According to MACE-MPA-0 (machine-learned potential), Ti2Al5 (R-3m) has a G_Hill of 29.54 GPa, a VRH Young's modulus of 80.17 GPa, a stiffness matrix element C11 of 128.6 GPa, a stiffness matrix element C12 of 76.36 GPa, a stiffness matrix element C13 of 68.72 GPa and a stiffness matrix element C33 of 158.2 GPa.
According to DFT (LDA), Pd2FeCo (Imm2) has an orbital moment of the most magnetic element of 0.052 μ_B.
At the PBEsol+D3(BJ) level, Pb2Mg6Se4Te3S (Fmm2) (-3% biaxial strain in the (001) plane, other dimensions held) shows a hole eff. mass (directional harmonic avg.) of 1.611 m_0.
According to vdW-DF2, Sn3Bi6SbAs2 (C2/m) has an average DOS within approximately ±0.4 eV of the Fermi level of 0.663 states/eV per atom.
According to DFT-r2SCAN, magnesium orthogermanate (Mg2GeO4) (Fd-3m) (under 5 GPa) has an effective mass of electrons of 0.36 m_0.
According to DFT-r2SCAN, AgCd (Pm-3m) (+2.25% equibiaxial strain in (001), other strain components zero) has an average DOS within approximately ±0.2 eV of the Fermi level of 0.257 states/eV per atom, an average vF of 15.50 10⁵ m/s, an E(ε) − E(0) of 9.593 meV per atom and a mean in-plane stress (negative in compression) of 3.622 GPa.
According to DFT-PBEsol, ordered AgSbSe0.5S2.5 (Cm) (under 6 GPa) has an average DOS within approximately ±0.2 eV of the Fermi level of 0.513 states/eV per atom.
At the DFT-PBEsol level, La3CuPbS7 (P63) shows an a-axis length of 10.24 Å, a lattice constant c of 6.029 Å, a density of 5.534 g/cc and a mean NN distance of 2.488 Å.
At the PBEsol+DMFT level, TiCo5Al4 (P4/mmm) shows a maximum dynamically screened moment of a d shell in the paramagnetic state of 0.221 μ_B, a largest instantaneous d-shell moment m_inst of 1.593 μ_B and a quasiparticle mass renormalisation of 1.449.
At the DFT-PBEsol level, Fe2Pt2CoNi2 (C2/m) shows a volume per atom of 12.2 Å³ per atom.
According to PET-MAD-S 1.6+D3(BJ) (machine-learned potential), AgInP2SeS5 (P1) (remark: without LO-TO splitting) has a top zone-centre optical mode of 539 cm-1.
At the HSE12s level, Ti (P6/mmm) (+0.5% uniaxial strain along [0001]) shows a volume per atom of 17.0 Å³ per atom. As measured, unstrained Ti (P63/mmc) has a volume of 17.66 Å³/atom (diffraction).
According to PET-MAD-S 1.6 (machine-learned potential), Fr2PdH4 (I4/mmm) has a volume per atom of 27.2 Å³ per atom.
According to DFT-r2SCAN, RhRu7 (Fm-3m) has an E_f of 0.10 eV atom⁻¹.
At the DFT-HSE06 level, K6H2ClF3 (Cm) shows a K0 of 21 GPa.
At the rVV10 level, Mo2WSnS8 (Amm2) shows an average DOS within approximately ±0.4 eV of the Fermi level of 0.404 states/eV per atom.
At the DFT-PBEsol level, V4Rh4As3P (Pm) shows a magnetic moment of 0.30 μ_B/atom.
At the DFT-PBEsol level, Cu6BiSn (P-6m2) shows a wavenumber of the lowest-lying optical phonon at the Brillouin zone centre (negative if imaginary) of 72.41 cm-1.
At the DFT-r2SCAN level, ordered Cd0.5Hg0.5Se0.5Te0.5 (P3m1) shows a volume per atom of 32.3 Å³ per atom.
According to DFT-PBEsol, CoNiSi2 (P21) (remark: doubtful: the average over energy may be far from the value at the Fermi level itself, and can even change the other way) has an average DOS within approximately ±0.2 eV of the Fermi level of 0.407 states/eV per atom.
At the DFT-r2SCAN level, MgAg2GeS4 (I-42m) shows an E_f of -0.64 eV atom⁻¹.
According to PET-OMat-S (machine-learned potential), ordered Sc1.5In0.5N (P63/mmc) has a wavenumber of the lowest-lying optical phonon at the Brillouin zone centre (negative if imaginary) of 51.88 cm-1.
According to DFT-PBEsol, Ni4AgSn2Sb (I4/mmm) (remark: without LO-TO splitting) has a top zone-centre optical mode of 219 cm-1.
At the DFT-HSE06 level, CrPdP (P-62m) (120° magnetically ordered state) shows a calculated bandgap energy of 0.00 eV.